DFT results

As measured, unstrained BiNbO4 (Pnna) has a highest zone-centre phonon of 894 cm⁻¹ (powder, Raman scattering at room temperature). When bismuth niobate (BiNbO$_4$) [Pbcn, no. 60] (at the lattice parameters of BiVO$_4$) is calculated with PBEsol (remark: without LO-TO splitting), the top optical phonon is 765 cm-1. We ran GFN1-xTB (tight binding) on ordered In$_{0.25}$Al$_{0.75}$P$_{0.5}$Sb$_{0.25}$As$_{0.25}$ [Amm2, no. 38] and found that its highest zone-centre vibration of the computed cell is 394.7 cm⁻¹. We ran r²SCAN on RbYS$_2$ [R$\bar{3}$m, no. 166] and found that its static permittivity is 11. We ran PBEsol on Ba$_2$PbF$_6$ [Immm, no. 71] and found that its lowest optical phonon at the zone centre (negative if imaginary) is 39.70 cm⁻¹, its mean electronic relative permittivity is 2.720 and its long-wavelength refractive index (mean over directions) is 1.649. When ScAgCuGa [F$\bar{4}$3m, no. 216] is calculated with SevenNet-l3i5 (machine-learned potential), the volume is 16 Å³/atom. When Ga2AlBAs4 [R3m] is calculated with HSE06, the calculated smallest direct gap is 0.816 eV and the hole mass (harmonic mean over directions) is 0.173 m_e. We ran PBEsol on ordered PdAl$_{0.5}$Ga$_{0.5}$ [P4/mmm, no. 123] and found that its elastic Debye temperature is 299.7 K. We ran r²SCAN on SnSi3 [P-4m2] and found that its volume is 23 Å³/atom.